a (11-20)-oriented rhombohedral NbLiS3 surface (space group No. 161) (12.6 Å thick film) was studied in DFT-LDA, where its electron affinity (EA) equals 5.3 eV.

Experiment gives SnO (P4/nmm) an electron affinity of 3.8 eV (printed film about 4 nm thick, UPS). Within DFT-LDA, an atomically thin sheet of α-tin(II) oxide (thickness of 4 layers) is found to have an electron affinity (EA) of 4.1 eV.

Experiment gives HfO2 (phase not stated) an electron affinity of 2.7 eV. Within DFT (PBE), a (100)-oriented rutile hafnium dioxide surface (12.1 Å thick film) is found to have an electron affinity (EA) of 3.6 eV.

Within HSE06@PBE, a (110)-oriented tetragonal ordered Hf0.5Zr0.5O2 surface (space group No. 88) (7.1 Å thick film) is found to have an electron affinity (EA) of 1.3 eV.

Within SCAN, the (010) surface of monoclinic Cu2SnS3 (dicopper tin trisulfide) (space group No. 9) (17.1 Å thick film) is found to have an electron affinity (EA) of 4.9 eV.

Within DFT-LDA, the (11-20) surface of InGaAlP3 (space group P3m1) (8.0 Å film) is found to have an electron affinity (EA) of 4.2 eV.

A sheet of AsN was studied in SCAN, where its electron affinity (EA) equals 3.2 eV.

A sheet of WMoS4 (space group Cm) (1 layer) was studied in hybrid DFT (HSE06), where its electron affinity (EA) equals 3.8 eV.

Within hybrid DFT (HSE06), a sheet of BiSbSe2Te (space group R3m) (3 layers) (remark: doubtful) is found to have an electron affinity (EA) of 4.6 eV.

Within PBE+D4, an atomically thin sheet of rhombohedral ordered InTe0.5Se0.5 (space group No. 160) (thickness of 3 layers) (remark: doubtful) is found to have an electron affinity (EA) of 4.3 eV.

In the lab, GeSe (Pnma) shows an electron affinity of 4.27 eV (ionisation energy less the band gap). An atomically thin sheet of orthorhombic germanium(II) selenide (thickness of 4 layers) was studied in rev-vdW-DF2, where its electron affinity (EA) equals 3.9 eV.

A thin (110)-oriented layer of InSb (indium monoantimonide) (approximately 9 Å thick, with As on the outermost Sb sites) was studied in DFT (PBE), where its electron affinity (EA) equals 4.2 eV.

The (111) surface of cubic SrH2 (strontium dihydride) (space group No. 225) (10.2 Å thick film) was studied in HSE06@PBE, where its electron affinity (EA) equals 2.2 eV.

Experiment gives Al2O3 (phase not stated) an electron affinity of 1.35 eV. a (100)-oriented theta-aluminium oxide surface (5.8 Å thick film) was studied in DFT (PBE), where its electron affinity (EA) equals 2.8 eV.

Within PBEsol+D3, an atomically thin sheet of monoclinic ordered In0.5Ga0.5Se (space group No. 8) (1 ML) (remark: doubtful) is found to have an electron affinity (EA) of 3.5 eV.

In experiments on CdS (P63mc), the electron affinity is 4.8 eV (single crystal, photoemission). Within HSE06@PBE, the (10-10) surface of hexagonal CdS (cadmium(II) sulfide) (space group No. 194) (6.6 Å thick film) is found to have an electron affinity (EA) of 4.7 eV.